| Formula | Symmetry | Case | Method | Remark | Result | experimental value |
|---|---|---|---|---|---|---|
| calcite (CCaO3) | - | - | vdW-DF3-opt2 | - | compression modulus 83 GPa | bulk modulus = 74 GPa (calcite) |
| B3Ba6S12Sb | #14 | - | HSE06+D3 | - | theoretical Eg 3.3 eV | - |
| cubic perovskite CsCaCl3 | Pm-3m | - | r2SCANh | - | ΔHf -2.6 eV/atom | - |
| Br2Mn | #164 | - | PBE+U | - | theoretical minimum vertical gap between the valence and conduction bands 3.40 eV | Br2Mn (P-3m1): band gap = 4.4 eV (film, 1 layer, 1.7 K, scanning tunnelling spectroscopy) |
| Pb5(PO4)3Cl | P63/m | - | PBE+D3 | of the electrons alone, at long wavelengths | real part of the refractive index 2.10; linear birefringence 0.00301 | refractive index = 2.05 (pyromorphite, single crystal, at 589 nm), size of the birefringence = 0.011 (pyromorphite, at 589 nm) |
| cubic AsB | #216 | - | HSEsol | - | high-frequency dielectric constant 8.90 | - |
| S4Tl3V | #217 | - | r2SCANh | - | lattice parameter a 7.591 Å | a = 7.497 Å (cubic) |
| BaCuNd2O5 | #127 | - | BLYP | 4f levels left out | theoretical Eg 0.9 eV | - |
| gamma-InSe | - | - | BLYP | it relaxed far from the starting structure | theoretical Eg 0.9 eV | band gap = 1.29 eV (γ) |
| CRe2 | #194 | - | rev-vdW-DF2 | - | average volume per atom 12 Å³ per atom | - |
| CdI2-type I2Mn | - | - | RPBE | - | lattice parameter a 4.241 Å; lattice constant c 8.663 Å | a = 4.16, c = 6.82 Å (CdI2 type) |
| Co2MnSn | #225 | - | HSE06, corrected for spin-orbit coupling | - | ΔHf -0.1 eV/atom | formation enthalpy = -62.5 kJ/mol (give or take 0.029, at 298 K, by direct synthesis calorimetry) |
| PtSe2 | #164 | - | r2SCAN+D3 | without LO-TO splitting | top zone-centre optical mode 228 1/cm | - |
| cerussite (CO3Pb) | #62 | geometry optimized with r2SCAN | RPA | - | ΔHf -1.5 eV/atom | formation enthalpy = -699.1 kJ/mol (orthorhombic, 298 K) |
| BaEr2O5Zn | #62 | - | BLYP | - | ΔHf -3.0 eV/atom | - |
| Cd4I3P2 | #61 | - | revTPSS | - | ΔHf -0.3 eV/atom | - |
| CePt | Cmcm | - | PBEsol | - | Ce spin moment 0.35 Bohr magnetons | - |
| rock-salt YbS | Fm-3m | - | revTPSS | the same as without the splitting, since it is a metal in revTPSS | highest vibrational frequency at Γ including longitudinal-transverse optical splitting 245 1/cm | zone-centre LO phonon = 272 cm⁻¹ (300 K) |
| B2 YIr | Pm-3m | - | PBE | - | magnetic moment per atom 0.0 μB per atom | - |
| manganocolumbite (MnNb2O6) | - | - | LDA | in its own antiferromagnetic order | magnetic moment per atom 0.0 μB per atom | - |
| BaCuB2O5 | C2 | - | B3LYP | - | magnetic moment per atom 0.1 μB per atom | - |
| orthorhombic SeSn | #62 | geometry optimized at the r²SCAN+rVV10 level | CAM-B3LYP | - | theoretical Eg 3.3 eV | band gap = 0.94 eV (orthorhombic Pnma layered, powder, 300 K, diffuse reflectance) |
| BiMn2O5 | #55 | - | BEEF-vdW | - | C33 245 GPa; C44 70.9 GPa; C66 62.6 GPa | - |
| rutile F2Zn | - | - | PBEsol | - | average volume per atom 12 Å³ per atom | volume = 11.55 Å³/atom (diffraction) |
| spinel Ag2MoO4 | - | geometry optimized with r2SCAN | TASK | - | theoretical Eg 3.1 eV | optical gap = 3.38 eV (the highest of five samples, the lowest being 3.30 eV, at an unstated temperature, by diffuse reflectance, on a powder) |
| hexagonal close-packed Re | - | - | rVV10 | - | average volume per atom 15 Å³ per atom | volume = 14.71 Å³/atom (diffraction) |
| B2 CoTi | - | - | vdW-DF3-opt2 | - | ΔHf -0.4 eV/atom | formation enthalpy = -82.6 kJ/mol (298 K, direct synthesis calorimetry) |
| CsIO3 | R3m | - | LAK | - | average volume per atom 21 Å³ per atom | volume = 20.37 Å³/atom (296 K, diffraction) |
| cotunnite-type Cl2Sn | #62 | - | BEEF-vdW, with its ensemble's spread | - | ΔHf -1.2 eV/atom | formation enthalpy = -1.12 eV/atom (298 K) |
| CoSb3 | Im-3 | - | rVV10 | - | G (polycrystalline average) 53.1 GPa; polycrystalline elastic modulus E 130 GPa; Poisson coefficient ν in the isotropic approximation 0.224; C11 167 GPa; C12 34.1 GPa; C13 34.1 GPa | shear modulus = 61 GPa (skutterudite, 298 K, 99% dense), Young's modulus = 136 GPa (skutterudite, 298 K, 99% dense), Poisson's ratio = 0.23 (skutterudite, 298 K, 99% dense) |
| scheelite-type BaMoO4 | - | - | revPBE+D3 | without LO-TO splitting | top zone-centre optical mode 880 1/cm | highest zone-centre phonon = 892 cm⁻¹ (spontaneous Raman) |
| L21-AlNi2Ti | - | - | revPBE+D3 | - | Ni spin moment 0.00 Bohr magnetons | - |